First-principles data

With PBE+D3(BJ), we obtain for PtTe (R-3m) (+2% biaxial strain in the (0001) plane) a lattice parameter a of 4.042 Å, a c lattice constant of 19.11 Å, a D_calc of 11.89 g cm⁻³, an average nearest-neighbor distance ⟨d_NN⟩ of 2.620 Å, a d_min(Te–first shell) of 2.620 Å and a longest Te–neighbour distance in the first coordination sphere of 2.620 Å. Experiment gives unstrained PtTe (R-3m) a = 3.963, c = 19.98 Å (diffraction).

Calculations on BaCaCu₄O₄ (I-4m2) with MACE-MPA-0+D3(BJ) (machine-learned potential) yield a formation enthalpy of -1.43 eV/atom.

With MS2, we obtain for Mg₆SeSTe₄ (C222) (remark: doubtful: it includes the strain energy of another functional's geometry) a formation enthalpy of -1.09 eV/atom.

With DFT-PBEsol, we obtain for ZnSnPbBr₆ (P312) (P = 8 GPa) an average volume per atom of 25.8 Å³ per atom.

Calculations on Ba₃Mg₂ZnB₃O₉F₃ (R3) with r²SCAN+rVV10 yield a theoretical lowest direct bandgap of 4.441 eV.

Calculations on cesium thallium trichloride (Fm-3m) (+1% uniaxial strain parallel to [110]) with PET-OMAD-S (machine-learned potential) yield an average volume per atom of 33.6 Å³ per atom.

Calculations on LiSbO₂ (P3m1) with SevenNet-0+D3(BJ) (machine-learned potential) yield a formation enthalpy of -1.47 eV/atom.

With SevenNet-l3i5 (machine-learned potential), we obtain for SnSi3C2Ge2 (Cm) (-2% uniaxial strain along [001]) (remark: doubtful: it relaxed to a cell whose proportions differ from the given one's by over 8%) an average volume per atom of 16.9 Å³ per atom.

With HSEsol, we obtain for a sheet of Ga4Se3S (+0.5% biaxial strain in its plane) a theoretical energy band gap of 2.96 eV.

Calculations on Cr3NiBi4 (P-3m1) with DFT-PBEsol yield a formation enthalpy of 0.34 eV/atom.

With PBE+U, we obtain for EuCo9Au4 (I4/mcm) a formation enthalpy of 0.07 eV/atom.

With DFT-PBEsol, we obtain for Li₂AgSb (F-43m) a lattice parameter a of 6.545 Å, a D_calc of 5.770 g cm⁻³ and an average nearest-neighbor distance ⟨d_NN⟩ of 2.834 Å. When it is measured, a = 6.583 Å (diffraction).

With DFT (LDA), we obtain for a two-dimensional crystal of ZrSnTe₄ (uniaxial strain ε_xx = +0.8%, x ∥ shortest lattice vector) a work function of 5.41 eV.

With rev-vdW-DF2, we obtain for Ge₂SbBiTe₅ (P3m1) an electron band mass of 0.11 m_0.

With MACE-MPA-0 (machine-learned potential), we obtain for Bi₂FeAlO₆ (C2/m) a softest optical mode frequency at q = 0 (negative if unstable) of -182.6 cm⁻¹.

Calculations on iron palladium (P3m1) with MEAM (force field) yield an average volume per atom of 13.5 Å³ per atom.

With DFT (r2SCAN), we obtain for CoNi₃Ge₂Si₂ (Pmm2) (-3.6% uniaxial strain parallel to [010]) an average volume per atom of 12.0 Å³ per atom.

With DFT (r2SCAN), we obtain for VPtNi (Pmmm) (biaxially strained by +3% in the (001) plane, cell otherwise fixed) a theoretical energy band gap of 0.00 eV.

With PET-MAD-S 1.6 (machine-learned potential), we obtain for HfZr3N4 (P4/mmm) (-1.2% biaxial strain in the (001) plane) an E_strained − E_unstrained of 6.097 meV atom⁻¹ and an avg. in-plane stress (+ = tension) of -6.981 GPa.

With DFT-PBE, we obtain for ScGaAl2N4 (Cm) a lattice parameter a of 11.86 Å, a b lattice parameter of 3.244 Å, a c lattice constant of 5.619 Å, a D_calc of 3.919 g cm⁻³, an average nearest-neighbor distance ⟨d_NN⟩ of 1.934 Å and a lattice angle β of the conventional cell of 118.3 degrees.

With hybrid DFT (HSE06), we obtain for sodium ferrate (Cmcm) (-0.8% biaxial strain parallel to (001)) a max. atomic spin moment m_s of 1.491 μ_B.

Calculations on Mg₂CdSn₅O₈ (Pm) with DFT (LDA) yield a formation enthalpy of -1.57 eV/atom.

Calculations on spinel magnesium gallate (Fd-3m) (+3% biaxial strain parallel to (001)) with PET-MAD-S 1.6+D3(BJ) (machine-learned potential) yield an E_strained − E_unstrained of 10.25 meV atom⁻¹ and an avg. in-plane stress (+ = tension) of 5.205 GPa.

Calculations on FeNiCl₄ (Cmmm) with DFT-PBE yield a formation enthalpy of -0.66 eV/atom.